Simulation summary

[HSE06@PBE] MgZnO2 (P3m1): calculated smallest direct gap = 3.474 eV; vs lab value: MgZnO2 (alloy, P63mc): band gap 4.5 eV (film)
[GGA-PBE] WMoO6 (Pmc21), sheet, 1 layer: mean electron effective mass = 0.49 m_e
[PET-MAD-S 1.6 (machine-learned potential)] FeIr3 (Pm-3m): volume = 13.3 Å³/atom
[PBE+D3(BJ)] SnPtSSe3 (P3m1, #156), neutral tin antisite on the platinum site, 24-atom cell: mean outward shift of the defect site's first shell of neighbours = 0.166 Å, largest shift of a host atom = 0.172 Å
[GGA-PBEsol] nickel monosulfide (NiS) (P42/mmc, #131), (101) slab, 5.7 Å film: surface energy = 0.48 J/m2
[r2SCAN meta-GGA] wurtzite gallium(III) phosphide(10-10), 13.3 Å film: electron affinity = 3.84 eV; vs lab value: GaP (F-43m): electron affinity 4 eV (300 K)
[PET-OMat-S (machine-learned potential)] cubic cobalt monogermanide, neutral vacancy on the germanium sublattice, 32-atom cell, Ge-rich: formation energy = 1.41 eV
[GGA-PBEsol] PdNiGe2(100) (Pmn21, #31), 3.6 Å film: work function = 4.86 eV
[GGA-PBEsol] MgAl3B8 (Pmmm, #47), neutral magnesium antisite on the aluminum site (site 2 of 2), 48-atom cell: mean outward shift of the defect site's first shell of neighbours = 0.026 Å, largest shift of a host atom = 0.029 Å
[DFT-LDA] PtTe(11-20) (R-3m, #166), 4.0 Å film: density of states within about 0.2 eV of the Fermi level = 0.671 states/eV per atom
[WC] Sn2SiGeO8 (Pmmm, #47): mean electron effective mass = 0.18 m_e
[r2SCAN meta-GGA] Pb3Sn2Se5 (C2/m, #12): mean distance from Se to its 6 nearest neighbours = 3.059 Å
[HSE06 hybrid DFT] B4SbP3 (P-43m, #215), neutral vacancy on the boron sublattice, 32-atom cell: calculated gap between filled and empty levels = 0.000 eV
[DFT-LDA] Mo3S4Se2, nanosheet (remark: doubtful): ionization energy = 6.21 eV
[r²SCAN+D3(BJ)] 1T-tantalum(IV) sulfide (P-3m1, #164), nanosheet, 4 layers: cleavage energy = 0.49 J/m2
[DFT-LDA] AlB2-type ZrB2 (P6/mmm), (11-20) surface, 9.4 Å film: surface energy = 4.02 J/m2